Calculated properties

Task: estimate the LDA result for Ca2Co2O5 (Pbam).
Answer: theoretical band gap 0.00 eV

Task: estimate the r²SCAN result for Ca<sub>5</sub>Ga<sub>2</sub>As<sub>6</sub> (#55) ((100)-plane biaxial strain: +2.4%).
Answer: volume 24.9 Å³/atom
In experiments on unstrained Ca5Ga2As6 (Pbam), the volume is 23.90 Å³/atom (diffraction).

Task: estimate the PBE result for paraelectric LiNbO<sub>3</sub> (#167) ((11-20)-plane biaxial strain: -3%).
Answer: volume 10.4 Å³/atom
Experiment gives unstrained LiNbO3 (R-3c) a volume of 10.29 Å³/atom (diffraction).

Q: What does SevenNet-0 (machine-learned potential) give for Li<sub>2</sub>NbSe<sub>2</sub> (#42)?
A: The highest zone-centre vibration of the computed cell is 390.5 cm⁻¹ and the energy relative to the P-4m2 order with 67% unlike pairs is -115.0 meV/atom.

Q: What does PBE give for ordered Hf<sub>0.25</sub>Zr<sub>0.5</sub>Ti<sub>0.25</sub>Si (#6)?
A: The density of states within about 0.2 eV of the Fermi level is 0.282 states/eV per atom.

Task: estimate the PBE result for In<sub>2</sub>AlAs<sub>3</sub> (#164).
Answer: formation energy -0.09 eV/atom

Task: estimate the PBEsol result for HfSiC<sub>2</sub> (#186).
Answer: theoretical band gap 0.97 eV

Task: estimate the MACE-MPA-0 (machine-learned potential) result for CuS (#131) (uniaxial [110] strain of +3%, laterally clamped).
Answer: energy relative to the unstrained cell 3.407 meV/atom and uniaxial stress, positive in tension 1.985 GPa